Calculated properties

According to PET-MAD-S 1.6 (machine-learned potential), TiPtCu in P4/nmm has a V/N of 14.6 Å³ per atom.
According to rMS-RPBEl, Al4 Ni1 Ti1 in Amm2 has a V/N of 14.7 Å³ per atom.
According to BEEF-vdW, Cu1 Ga1 O6 Sn2 in R3 has a V/N of 12.0 Å³ per atom.
At the PET-OMAD-S (machine-learned potential) level, Al4 Cu1 in I4/mmm shows a V/N of 14.9 Å³ per atom.
At the vdW-DF-cx level, Cd1 Hg2 S6 Zn3 in P3m1 shows a V/N of 22.7 Å³ per atom.
According to r2SCAN, Ca1 Zn3 in Pm-3m has a V/N of 19.5 Å³ per atom.
At the BLYP level, SrZnC2O6 in R-3 (+0.75% biaxial strain in the (10-10) plane) shows a V/N of 12.6 Å³ per atom.
According to r2SCAN+D3(BJ)-ATM, Cd1 In2 O6 Zn2 in R3m ((11-20) biaxial strain, ε = +1.5%) has a V/N of 13.5 Å³ per atom.
According to r2SCAN, Co2 Fe1 Ge8 Ni1 in Immm has a V/N of 16.7 Å³ per atom.
At the PET-OMAD-S (machine-learned potential) level, Cd1 Mg1 Pb1 Se4 Zn1 in I-4 (+2% uniaxial deformation along [110]) shows a V/N of 28.2 Å³ per atom.
According to PBEsol, K2 Rb2 S1 Se1 in Pmn2$_{1}$ has a V/N of 33.3 Å³ per atom.
At the r2SCAN level, PtCoSi in F-43m shows a V/N of 13.6 Å³ per atom.
According to PBEsol, MnNi2 in Fd-3m (remark: not the ground state) has a V/N of 11.7 Å³ per atom.
When S (Fddd) is measured, the volume is 25.76 Å³/atom (298 K, diffraction). According to BEEF-vdW, S in C2/m has a V/N of 29.1 Å³ per atom.
According to r2SCAN, Ge6 S5 Se1 in C2/m has a V/N of 20.2 Å³ per atom.
According to HSEsol+SOC, B4 Mo3 Ti1 in Pmm2 has a V/N of 10.0 Å³ per atom.
According to r2SCAN-L, Ge1 I2 Sr4 Te1 in P2/m (-3% uniaxial deformation along [100]) has a V/N of 37.9 Å³ per atom.
According to PBEsol, CdHg3Te4 in Amm2 has a V/N of 34.4 Å³ per atom.
At the PET-OMat-S (machine-learned potential) level, Ga3 La2 Sc1 in P4/mmm shows a V/N of 24.1 Å³ per atom.
At the SevenNet-l3i5 (machine-learned potential) level, Lu1 Mg1 Zn1 in P-62m shows a V/N of 21.8 Å³ per atom.
According to HSE06, Hf3 P4 Ti1 in P3m1 (at 5 GPa) has a V/N of 16.7 Å³ per atom.
According to r2SCAN+SOC, In2 Ir1 Zn1 in P6$_{3}$/mmc has a V/N of 18.4 Å³ per atom.
At the r2SCAN level, Ag2 Rh5 in I4/mmm (+2% uniaxial deformation along [001]) shows a V/N of 14.8 Å³ per atom.
Experimentally, Ga1 Nb1 O4 (C2) has a volume of 12.59 Å³/atom (diffraction). At the PET-MAD-S 1.6 (machine-learned potential) level, Ga1 Nb1 O4 in I-4 shows a V/N of 23.4 Å³ per atom.
When unstrained ZnSe (F-43m) is measured, the volume is 22.76 Å³/atom (diffraction). At the PET-MAD-S 1.6 (machine-learned potential) level, zinc blende ZnSe in F-43m ((110) biaxial strain, ε = -1%) shows a V/N of 22.4 Å³ per atom.
At the HSE06 level, Ni4SnSiO8 in F-43m (at 4 GPa) shows a V/N of 10.0 Å³ per atom.
In the lab, B1 Ni2 (I4/mcm) shows a volume of 8.82 Å³/atom (diffraction). According to PBEsol, B1 Ni2 in I4/mcm has a V/N of 8.5 Å³ per atom.
At the r2SCAN level, TaRhNi2 in P4/mmm shows a V/N of 12.9 Å³ per atom.
At the PBE0+SOC level, Sr2SiO4 in Fddd shows a V/N of 15.1 Å³ per atom.
At the r2SCAN level, SnSi3 in P-4m2 (at 2 GPa) shows a V/N of 22.8 Å³ per atom.
In experiments on HfB2 (P6/mmm), the volume is 9.90 Å³/atom (diffraction). At the r2SCAN level, AlB2-type HfB$_{2}$ in P6/mmm shows a V/N of 9.9 Å³ per atom.
According to PET-MAD-S 1.6+D3(BJ) (machine-learned potential), Al2 S1 Se1 in R3m has a V/N of 23.4 Å³ per atom.